First-principles data

lanthanum vanadium germanide (LaVGe3) (P63/mmc, #194) | r2SCAN | volume per atom: 20 Å³ per atom
Zn2TeSe (R3m, #160) | r2SCAN+rVV10 | volume per atom: 25 Å³ per atom
Nb2CP MAX phase | PBEsol | volume per atom: 13 Å³ per atom
PtTl2 intermetallic (I4/mcm, #140) | r2SCAN | volume per atom: 23 Å³ per atom [experiment: volume 21.58 Å³/atom (diffraction)]
scandium zirconium oxide (Sc4ZrO) (C2/m, #12) | r2SCAN | volume per atom: 20 Å³ per atom
BiGeTe3 (P-31m, #162) | optB86b-vdW | volume per atom: 34 Å³ per atom
strontium palladium silicide (SrPd2Si2) (I4/mmm, #139) | r2SCAN | volume per atom: 19 Å³ per atom
platinum palladium silicide (Pt2PdSi) (Cmcm, #63) | r2SCAN | volume per atom: 15 Å³ per atom
cobalt aluminum germanide (Co6AlGe) (P4/mmm, #123) | r2SCAN | volume per atom: 11 Å³ per atom
Ti8ON7 (Fm-3m, #225) | r2SCAN | volume per atom: 10 Å³ per atom
K2Ca(SeO3)2 (R-3m, #166) | r2SCAN+rVV10 | volume per atom: 16 Å³ per atom
zincblende magnesium sulfide | r2SCAN+rVV10 | volume per atom: 23 Å³ per atom [experiment: MgS (Fm-3m): volume 17.61 Å³/atom (diffraction)]
CuIn3P2S2 (P-4m2, #115) | r2SCAN | volume per atom: 23 Å³ per atom
vanadium carbide (V3C) (Cmcm, #63) | r2SCAN | volume per atom: 11 Å³ per atom
silver gallium aluminum sulfide (Ag2GaAlS4) (I-4, #82) | HSEsol | volume per atom: 21 Å³ per atom
TiTe3 (P21/m) | r2SCAN+rVV10 | volume per atom: 27 Å³ per atom
Ba2InNbO6 (Fm-3m) | r2SCAN | volume per atom: 14 Å³ per atom
cobalt nickel silicide (CoNiSi4) (R-3m, #166) | r2SCAN | volume per atom: 13 Å³ per atom
HfTaN3 (Pnma) | r2SCAN | volume per atom: 11 Å³ per atom
scandium chromium carbide (ScCrC2) (P63/mmc, #194) | r2SCAN+rVV10 | volume per atom: 10 Å³ per atom
lanthanum platinum germanide (LaPtGe2) (Immm, #71) | r2SCAN | volume per atom: 21 Å³ per atom
zirconium tantalum carbide (ZrTaC2) (R-3m, #166) | r2SCAN | volume per atom: 12 Å³ per atom
Sc5GeTe4 (R-3m, #166) | r2SCAN+rVV10 | volume per atom: 24 Å³ per atom
yttrium carbide (Y4C5) (Pbam, #55) | r2SCAN+rVV10 | volume per atom: 16 Å³ per atom
Ti6AlSn (P21/m) | r2SCAN | volume per atom: 17 Å³ per atom
titanium vanadium germanide (Ti3V2Ge3) (P63/mcm, #193) | r2SCAN | volume per atom: 15 Å³ per atom
titanium chromium carbide (TiCrC2) (R-3m, #166) | r2SCAN | volume per atom: 9 Å³ per atom
Zr6N5 (C2/m) | r2SCAN | volume per atom: 13 Å³ per atom
gallium aluminum arsenide (Ga4AlAs5) (R3m, #160) | r2SCAN+rVV10 | volume per atom: 23 Å³ per atom
Y2TaPd9 intermetallic (P4/mmm, #123) | r2SCAN | volume per atom: 16 Å³ per atom
titanium iron germanide (TiFe6Ge6) (P6/mmm, #191) | r2SCAN | volume per atom: 14 Å³ per atom [experiment: volume 13.37 Å³/atom (diffraction)]
niobium aluminum carbide (Nb3Al2C) (P4132, #213) | r2SCAN | volume per atom: 15 Å³ per atom